Calculated properties

Ga2O3, (100) film, about 12 Å thick, with Al for the outermost Ga / r²SCAN / ionization energy: 7.0 eV
KO3Cl phase II(11-20) surface, 17.1 Å thick / r²SCAN+D3(BJ) / ionization energy: 6.7 eV
zinc selenide(110) surface, 6.0 Å thick / HSE06@PBE / ionization energy: 6.4 eV; vs experiment: ionisation energy 6.82 eV ((110) face)
aluminum nitride(10-10) surface, 13.5 Å thick / PBEsol+D3(BJ) / ionization energy: 5.7 eV; vs experiment: AlN (P63mc): ionisation energy 9.5 eV (air-exposed epitaxial film, unchanged after sputter and anneal, synchrotron ARUPS)
anti-CdCl2-type cesium oxide(11-20) surface (R-3m, #166), 6.2 Å thick / LDA / ionization energy: 2.7 eV
silicon phosphide, point defect As_P (site 3 of 3) in a sheet, 1 in every 18 substituted / GGA-PBE (remark: doubtful) / ionization energy: 5.8 eV
silicon(001) surface (C2/m, #12), 20.4 Å thick hydrogen-passivated film / GGA-PBEsol / ionization energy: 4.6 eV
ilmenite-type MgGeO3 (R-3), (0001) surface, 18.6 Å film / r²SCAN / ionization energy: 5.8 eV
AlBNSb (P3m1), (11-20) surface, 3.4 Å film / r²SCAN+rVV10 / ionization energy: 5.1 eV
SnPtS4 (C2/m), sheet, 1 layer / PBE+D3(BJ) / ionization energy: 6.3 eV
KYC4(010) surface (C2/m, #12), 7.7 Å thick / LDA / ionization energy: 6.0 eV
MgCdTe2(11-20) surface (P3m1, #156), 4.6 Å thick / GGA-PBEsol / ionization energy: 5.8 eV
MgZnSSe(11-20) surface (P3m1, #156), 4.0 Å thick / GGA-PBE / ionization energy: 6.4 eV
ε-lutetium sulfide(0001) surface, 6.0 Å thick / HSE06@PBE / ionization energy: 5.4 eV
SbAsI6 (R3, #146), isolated sheet, 2-layer / r²SCAN+D3(BJ) (remark: doubtful) / ionization energy: 6.2 eV
sodium yttrium chloride(11-20) surface (R-3, #148), 7.0 Å thick / HSE06@PBE / ionization energy: 8.2 eV
CdHgSSe (R3m), (11-20) surface, 6.4 Å film / HSEsol / ionization energy: 6.2 eV
scheelite zirconium germanate(001) surface, 10.7 Å thick / HSE06@PBE / ionization energy: 8.8 eV
karrooite (magnesium dititanate) (Cmcm, #63), (001)-oriented surface, 5.1 Å thick / r²SCAN+rVV10 / ionization energy: 6.3 eV
Ca4Bi2O (I4/mmm), (100) surface, 4.7 Å film / LDA / ionization energy: 3.1 eV
SnSi(100) surface (Pmma, #51), 10.5 Å thick hydrogen-passivated film / TPSS / ionization energy: 4.6 eV
HfZrO4 (I41/a), (110) surface, 5.4 Å film / GGA-PBEsol / ionization energy: 5.3 eV
2H-SiC (P63mc), (11-20) surface, 6.2 Å film, hydrogen-capped / HSE06@PBE / ionization energy: 5.9 eV
bismuth oxide(0001) surface (R-3c, #167), 4.6 Å thick / HSE06@PBE / ionization energy: 5.3 eV